{"compound": "magnesium cyanamide (MgCN₂)", "space_group": "P6₃/mmc", "system": "+6.75% shear strain between [1-100] and [0001]", "method": "QSGW", "calculated direct gap E_g,dir [eV]": 7.145}
{"compound": "CsSnFBr2", "space_group": "P21/m", "method": "r²SCAN+SOC", "remark": "doubtful", "directional harmonic mean hole mass ⟨1/m_h*⟩⁻¹ [mₑ]": 1.132}
{"compound": "CHf₂N₂Ta₂", "space_group": "Imm2", "method": "HISS", "average DOS within approximately ±0.2 eV of the Fermi level [states/eV per atom]": 0.227}
{"compound": "BiK₂S₄Y", "space_group": "P2/m", "system": "+1.5% uniaxial strain along [100]", "method": "GW (G0W0@r²SCAN)", "calculated direct gap E_g,dir [eV]": 3.420}
{"compound": "Mo3WO12", "space_group": "P1", "method": "HISS", "conduction-band effective mass [mₑ]": 0.56}
{"compound": "HfSSe₅Zr₂", "space_group": "Cm", "method": "PET-OMAD-S+D3(BJ) (machine-learned potential)", "arithmetic mean of the Voigt and Reuss shear moduli [GPa]": 32.26, "modulus of elasticity (Hill average) [GPa]": 77.81, "frequency of the highest optical mode at Γ in the computed cell [1/cm]": 303.5, "mixing enthalpy with respect to P31m Zr₃SSe₅ and P31m Hf₃SSe₅ [meV/atom]": 0.659, "ν_H": 0.206}
{"compound": "Ta2Nb2CN", "space_group": "Pm", "system": "on the lattice of Ta2V2CN", "method": "r2SCAN meta-GGA", "ρ(300 K) [μΩ·cm]": 12}
{"compound": "Sn2Si3C4Ge", "space_group": "P3m1", "system": "+1% uniaxial strain along [11-20]", "method": "GGA-PBEsol", "average DOS within approximately ±0.2 eV of the Fermi level [states/eV per atom]": 0.109, "total energy per atom referenced to zero strain [meV/atom]": 0.995, "σ (uniaxial, tension positive) [GPa]": 2.243}
{"compound": "CdS₅Se₃Zn₇", "space_group": "P3m1", "method": "N12", "average volume per atom [Å3/atom]": 21}
{"compound": "CsK2InCl4", "space_group": "P2/m", "method": "PET-OMAD-S (machine-learned potential)", "average volume per atom [Å3/atom]": 33}
{"compound": "O₈Sr₆Zr", "space_group": "Fm3̄m", "method": "r²SCAN+D3(BJ)", "average volume per atom [Å3/atom]": 17}
{"compound": "Cl₄CsKPd", "space_group": "Pmmm", "method": "HSE06 hybrid DFT", "calculated band gap E_g [eV]": 3.2}
{"compound": "C₂MoV₃", "space_group": "P3̄m1", "method": "PET-OMat-S (machine-learned potential)", "Θ_D (elastic) [K]": 564.1}
{"compound": "Ni₂O₅S₇Ta₄", "space_group": "Amm2", "method": "MGGAC", "remark": "doubtful", "spin polarization P close to the Fermi level [%]": 32.73}
{"compound": "LiLa2C3O9F", "space_group": "P-6m2", "method": "r2SCAN meta-GGA", "average volume per atom [Å3/atom]": 12}
{"compound": "L12 Pt₃V", "system": "+2% uniaxial strain along [111], other dimensions held", "method": "r²SCAN+SOC", "remark": "doubtful", "net magnetic moment μ [Bohr magnetons per atom]": 0.3, "experimental value": "unstrained Pt3V (Cu3Au type, Pm-3m): saturation moment per atom = 0.0253 μB (atomically ordered)"}
{"compound": "2H-WS2", "space_group": "P63/mmc", "system": "+0.75% uniaxial strain along [11-20]", "method": "rev-vdW-DF2", "lowest zone-centre optic mode frequency (negative when imaginary) [1/cm]": 26.02, "κ_l,avg (300 K) [W/m·K]": 122.7, "300 K lattice thermal conductivity (LTC) transverse to the c axis [W/m·K]": 182.6, "lattice thermal conductivity κ_L along c at 300 K [W/m·K]": 3.116, "lattice thermal conductivity (κ_xx + κ_yy + κ_zz)/3 at 300 K with one isotope per element [W/m·K]": 170.4, "experimental value": "unstrained WS2 (P63/mmc): thermal conductivity = 53 W/(m K) (bilayer), thermal conductivity = 124 W/(m K) (in the basal plane, 295 K), thermal conductivity = 1.7 W/(m K) (along c, 295 K)"}
{"compound": "CsMg₂NaSb₂", "space_group": "P3̄m1", "method": "HSE06 hybrid DFT", "calculated direct gap E_g,dir [eV]": 1.936, "directional harmonic mean hole mass ⟨1/m_h*⟩⁻¹ [mₑ]": 0.705, "arithmetic mean of the Voigt and Reuss shear moduli [GPa]": 15.72, "modulus of elasticity (Hill average) [GPa]": 38.75, "elastic stiffness constant C11 [GPa]": 58.12, "elastic stiffness constant C12 [GPa]": 18.04}
{"compound": "BeSe₂Zn", "space_group": "I4̄2d", "method": "PBEsol+D3", "calculated band gap E_g [eV]": 2.5}
{"compound": "SrPtO3", "space_group": "Cmcm", "method": "r2SCAN meta-GGA", "unit-cell edge length a [Å]": 3.215, "unit-cell edge length b [Å]": 10.29, "c [Å]": 7.584, "mass density [g/cm³]": 8.756, "average nearest-neighbor distance [Å]": 2.130}
{"compound": "HfN₃NbV", "space_group": "P312", "method": "PET-OMat-S (machine-learned potential)", "remark": "without LO-TO splitting", "highest optical phonon frequency at Γ [1/cm]": 575}
{"compound": "AlInLaY", "space_group": "F4̄3m", "system": "on the lattice of LaYInZn", "method": "r2SCAN meta-GGA", "remark": "without LO-TO splitting", "highest optical phonon frequency at Γ [1/cm]": 207}
{"compound": "strontium titanate (SrTiO₃)", "space_group": "R3̄", "system": "+3% biaxial strain in the (10-10) plane", "method": "r2SCAN meta-GGA", "remark": "without LO-TO splitting", "highest optical phonon frequency at Γ [1/cm]": 687, "experimental value": "unstrained SrTiO3 (cubic perovskite, Pm-3m): highest zone-centre phonon = 546 cm⁻¹ (earlier experimental reports)"}
{"compound": "BiO₆PSr", "space_group": "P312", "method": "GGA-PBEsol", "calculated direct gap E_g,dir [eV]": 1.655}